compound	symmetry	case	theory	remark	result	experiment
triclinic Zr2HfTiO8	P1, triclinic	+1% biaxial strain parallel to (100)	HSE06	-	calculated smallest direct gap 4.661 eV	-
NiCr2O4	Fd-3m	-2.25% uniaxial strain along [001]	PBEsol	-	density of states within about 0.4 eV of the Fermi level 0.511 states/eV per atom; spin polarisation near the Fermi level 97.34 %; largest spin moment on one atom 2.238 μB; energy relative to the unstrained cell 1.318 meV/atom; uniaxial stress, positive in tension -2.039 GPa	unstrained NiCr2O4 (Fddd): ordered moment 1.83 μB (for Ni, 2 K, neutron powder diffraction)
tetragonal Li2FeCoO4	I-4m2, tetragonal	-	HSE06	-	largest spin moment on one atom 3.940 μB	-
tetragonal BaMnIrAs2	I-4m2, tetragonal	-	SevenNet-0 (machine-learned potential)	-	formation energy -0.63 eV/atom	-
In8P7As	Fmm2	+1% biaxial strain in the (001) plane	PBEsol	-	energy relative to the unstrained cell 1.362 meV/atom; mean in-plane stress, positive in tension 0.840 GPa	-
hexagonal WReS2Se2	P-6m2, hexagonal	at 4 GPa	LDA	doubtful	density of states at the Fermi level 0.814 states/eV per atom	-
rhombohedral Ta2Mo2O11	R-3m, rhombohedral	-	PBE+D3(BJ)	without LO-TO splitting	highest zone-center phonon 1027 cm-1	-
orthorhombic Pd4S5F3	Imm2, orthorhombic	at 3 GPa	PBEsol	-	density of states within about 0.4 eV of the Fermi level 0.670 states/eV per atom	-